{"compound": "SnGeSi4", "space_group": "I-4m2", "method": "PET-OMAD-S (machine-learned potential)", "cell volume per atom [Å^3/atom]": 22.5}
{"compound": "intermetallic Nb5Pd", "space_group": "Cmmm", "system": "(010) in-plane biaxial strain of +2%", "method": "HSE", "cell volume per atom [Å^3/atom]": 17.6}
{"compound": "PtMo2S3Se3", "space_group": "P3m1", "method": "SCAN+rVV10", "cell volume per atom [Å^3/atom]": 19.8}
{"compound": "Na3Ag3SbAs", "space_group": "R3m", "method": "PET-OMat-S+D3(BJ) (machine-learned potential)", "cell volume per atom [Å^3/atom]": 23.4}
{"compound": "Rh2O3(II)-type Ga2O3", "system": "uniaxial strain ε = -1% along [001]", "method": "MACE-MPA-0 (machine-learned potential)", "cell volume per atom [Å^3/atom]": 9.7, "measured": "unstrained Ga2O3 (C2/m): volume = 10.44 Å³/atom (273 K, diffraction)"}
{"compound": "ThCr2Si2-type SrCo2Si2", "space_group": "I4/mmm", "system": "(001) in-plane biaxial strain of +0.5%", "method": "GGA-PBEsol", "cell volume per atom [Å^3/atom]": 15.9}
{"compound": "lead mercury tin sulfide (Pb2HgSn3S6)", "space_group": "C2/m", "method": "optB88-vdW", "cell volume per atom [Å^3/atom]": 26.5}
{"compound": "γ-MoC", "system": "(0001) in-plane biaxial strain of -1%", "method": "HSE03", "cell volume per atom [Å^3/atom]": 10.0}